Simulation summary

r2SCAN predicts that potassium pyrosulfate (K2S2O7) (C2/c) has a volume of 14.9 Å³/atom. As measured, it has a volume of 14.95 Å³/atom (diffraction).